Calculated properties

TlTaS3 (thallium tantalum sulfide) [#62] was studied in revPBE (remark: it relaxed far from the starting structure), where its average volume per atom equals 32 Å³ per atom. Experimentally, it has a volume of 22.97 Å³/atom (diffraction).
Within r2SCANh, C15 Mo2Zr [#227] is found to have an average volume per atom of 18 Å³ per atom. Measurements on it find a volume of 18.15 Å³/atom (diffraction).
skutterudite P12PrRu4 was studied in PBEsol, at 300 K with vibrations, on the crystal relaxed again in that, where its average volume per atom equals 15 Å³ per atom.
Within LAK, Cr5B3 [I4/mcm] is found to have an average volume per atom of 10 Å³ per atom. Experiment gives it a volume of 9.91 Å³/atom (diffraction).
Cs2Cd3Te4 (cesium cadmium telluride) [#72] was studied in r2SCAN, where its average volume per atom equals 39 Å³ per atom. In experiments on Cs2Cd3Te4 (Ibam), the volume is 37.08 Å³/atom (diffraction).
scheelite-type BaMoO4 [I41/a] was studied in PBEsol, at 300 K with vibrations, on the crystal relaxed again in that, where its average volume per atom equals 17 Å³ per atom. In the lab, BaMoO4 (I41/a) shows a volume of 16.67 Å³/atom (298 K, diffraction).
A-type O3Pr2 [#164] was studied in r2SCAN+rVV10, where its average volume per atom equals 16 Å³ per atom. In experiments on O3Pr2 (P321), the volume is 15.40 Å³/atom (diffraction).
MgB4 (magnesium boride) [#62] was studied in PBE+D3, where its average volume per atom equals 9 Å³ per atom. Experimentally, MgB4 (Pnma) has a volume of 9.04 Å³/atom (diffraction).
Within HSE06, SmNbO4 [C2/c] is found to have an average volume per atom of 13 Å³ per atom.
portlandite (CaH2O2) was studied in vdW-DF-cx, where its average volume per atom equals 11 Å³ per atom. Measurements on it find a volume of 10.96 Å³/atom (diffraction).
K2EuSiSe5 [P21/c] was studied in PBEsol, where its average volume per atom equals 27 Å³ per atom. When it is measured, the volume is 28.44 Å³/atom (171 K, diffraction).
Within PBEsol, at 300 K with vibrations, on the crystal relaxed again in that, CInTi2 MAX phase is found to have an average volume per atom of 15 Å³ per atom.
Within LAK, theta-Al2Cu [#140] is found to have an average volume per atom of 15 Å³ per atom. In experiments on it, the volume is 14.96 Å³/atom (diffraction).
Within PBEsol, ThSi2-type BaGe2 [#141] is found to have an average volume per atom of 27 Å³ per atom. In experiments on it, the volume is 27.76 Å³/atom (diffraction).
Within optB88-vdW, zinc-blende MgS is found to have an average volume per atom of 23 Å³ per atom. Measurements on MgS (Fm-3m) find a volume of 17.61 Å³/atom (diffraction).
Within B3LYP, monoclinic Ba2O4Ti is found to have an average volume per atom of 18 Å³ per atom. In experiments on Ba2O4Ti (P21/c), the volume is 17.65 Å³/atom (diffraction).
BeAl2O4 [Pnma] was studied in PBEsol, where its average volume per atom equals 8 Å³ per atom. In the lab, BeAl2O4 (Pnma) shows a volume of 8.14 Å³/atom (diffraction).
skutterudite IrSb3 was studied in HSE06, where its average volume per atom equals 25 Å³ per atom. Experimentally, it has a volume of 24.73 Å³/atom (diffraction).
ClH4N [#215] was studied in revTPSS, where its average volume per atom equals 10 Å³ per atom.
Within r2SCANh, rock-salt LaS [#225] is found to have an average volume per atom of 25 Å³ per atom. Measurements on it find a volume of 25.08 Å³/atom (diffraction).
Cs-I was studied in vdW-DF-cx, where its average volume per atom equals 110 Å³ per atom. In experiments on it, the volume is 110.45 Å³/atom (5 K, diffraction).
PbVO2(SeO3)F [Pbca] was studied in AM05, where its average volume per atom equals 15 Å³ per atom. When it is measured, the volume is 14.46 Å³/atom (293 K, diffraction).
Within RPBE, cubic Laves phase HfZn2 is found to have an average volume per atom of 17 Å³ per atom. In experiments on HfZn2 (Fd-3m), the volume is 16.34 Å³/atom (diffraction).
Within r2SCAN+D3, Ruddlesden–Popper Sr3Ti2O7 [I4/mmm] is found to have an average volume per atom of 13 Å³ per atom. In the lab, it shows a volume of 12.92 Å³/atom (diffraction).
Within r2SCAN+rVV10, GeNa2S4Sr [#161] is found to have an average volume per atom of 23 Å³ per atom. Experimentally, it has a volume of 23.15 Å³/atom (296 K, diffraction).
cubic ILi was studied in optB88-vdW, where its average volume per atom equals 27 Å³ per atom. As measured, it has a volume of 27.00 Å³/atom (diffraction).
Pt5Se4 [P21/c] was studied in r2SCAN+D4, where its average volume per atom equals 19 Å³ per atom. Experimentally, it has a volume of 18.35 Å³/atom (diffraction).
Nb2AlC MAX phase [P63/mmc] was studied in AM05, where its average volume per atom equals 14 Å³ per atom.
AsI3 [#148] was studied in vdW-DF-cx (remark: it relaxed far from the starting structure), where its average volume per atom equals 36 Å³ per atom. Experiment gives it a volume of 40.19 Å³/atom (diffraction).
sigma-Ta2Al [P42/mnm] was studied in PBE0, where its average volume per atom equals 17 Å³ per atom.
Within r2SCAN+D3, FeSi-type OsSi is found to have an average volume per atom of 13 Å³ per atom. When it is measured, the volume is 13.22 Å³/atom (diffraction).
AlH3 [R-3c] was studied in PBE, where its average volume per atom equals 9 Å³ per atom. In the lab, AlH3 (Pnnm) shows a volume of 9.52 Å³/atom (293 K, diffraction).